C12H10CuN12 (P-1): calculated and measured properties

Volume
- calculated, PET-OMat-S+D3(BJ) (machine-learned potential): 10.87 Å³/atom
- calculated, rVV10: 10.51 Å³/atom
- calculated, r2SCAN+D3(BJ): 10.35 Å³/atom
- calculated, r2SCAN+rVV10: 10.28 Å³/atom
- lab: 10.92 Å³/atom (293 K, diffraction)